Calculated properties

CdMnTe2 (R3m) was studied in LDA (remark: not the ground state), where its net magnetic moment equals 1.25 μB per atom.
Within PBEsol, HfSi3O8 (Cmmm) is found to have a density of 6.028 g/cm³, a mean distance to the nearest neighbour of 1.813 Å, a lattice constant a of 6.032 Å, a lattice constant b of 6.270 Å, a lattice constant c of 5.693 Å and a mean distance from the Si site to its 6 nearest neighbours of 1.818 Å.
AgCuSnSe3 (Cm) (-0.75% uniaxial strain along [100]) was studied in PBEsol, where its lattice constant a equals 13.50 Å, its lattice constant b equals 4.152 Å, its lattice constant c equals 5.835 Å, its density equals 5.900 g/cm³, its mean distance to the nearest neighbour equals 2.446 Å and its shortest distance from Cu to its first shell of neighbours equals 2.372 Å.
Within PBEsol, a two-dimensional structure of Sr2CuO2I2 (ε_biax = +1% in plane) is found to have a calculated band gap of 0.00 eV.
Within PET-OMAD-S+D3(BJ) (machine-learned potential), vacancy-ordered double perovskite Cs2SnI6 (-2% uniaxial deformation along [001]) is found to have a lowest optical phonon at the zone centre (negative if imaginary) of 10.57 cm⁻¹.
Within GW (G0W0@PBE), Bi2Te3 (R-3m) is found to have a calculated band gap of 0.48 eV. In experiments on Bi2Te3 (R-3m), the band gap is 0.17 eV (rhombohedral tetradymite).
TiVMoN3 (P3m1) was studied in r2SCAN, where its density of states within about 0.2 eV of the Fermi level equals 0.500 states/eV per atom.
Within PBE, NaTaO3 (R-3) is found to have a volume of 13.3 Å³ per atom. Measurements on NaTaO3 (Pnma) find a volume of 11.74 Å³/atom (diffraction).
Within r²SCAN+rVV10, PbWSe4 (P2/m) is found to have a density of states within about 0.2 eV of the Fermi level of 0.310 states/eV per atom.
Within PBE, cuprite Cu2O (shear strain of +3% between the [001] and [110] directions) is found to have a mean electron effective mass of 0.94 electron masses. Measurements on unstrained Cu2O (Pn-3m) find an electron mass of 1 m_e.
Within MACE-MPA-0 (machine-learned potential), WMoN2 (Cc) (biaxial ε∥ = -2%, (001) plane) (remark: doubtful) is found to have an energy relative to the unstrained cell of 25.24 meV/atom and a mean in-plane stress, positive in tension of -21.51 GPa.
Within r2SCAN, Zr3WMo2N6 (P3m1) is found to have a lattice constant a of 2.999 Å, a lattice constant c of 17.25 Å, a density of 9.066 g/cm³, a mean distance to the nearest neighbour of 2.231 Å, a shortest distance from Mo to its first shell of neighbours of 2.189 Å and a longest distance from Mo to its first shell of neighbours of 2.246 Å.
Within PET-OMat-S+D3(BJ) (machine-learned potential), MnSO4 (Cmcm) (biaxial ε∥ = -0.75%, (100) plane) is found to have a volume of 12.0 Å³ per atom. Experiment gives unstrained MnSO4 (Cmcm) a volume of 12.09 Å³/atom (diffraction).
AlVO4 (I-4m2) was studied in PET-OMAD-S (machine-learned potential), where its lowest optical phonon at the zone centre (negative if imaginary) equals -266.4 cm⁻¹.
Ca3NiTiO6 (R-3c) was studied in PBE+U, where its formation energy equals -3.00 eV per atom.
trigonal Te (P3_121) was studied in optB88-vdW (remark: without LO-TO splitting), where its highest zone-center phonon frequency equals 127 cm⁻¹. As measured, it has a highest zone-centre phonon of 144 cm⁻¹ (crystalline tellurium (helical chains), Raman spectroscopy).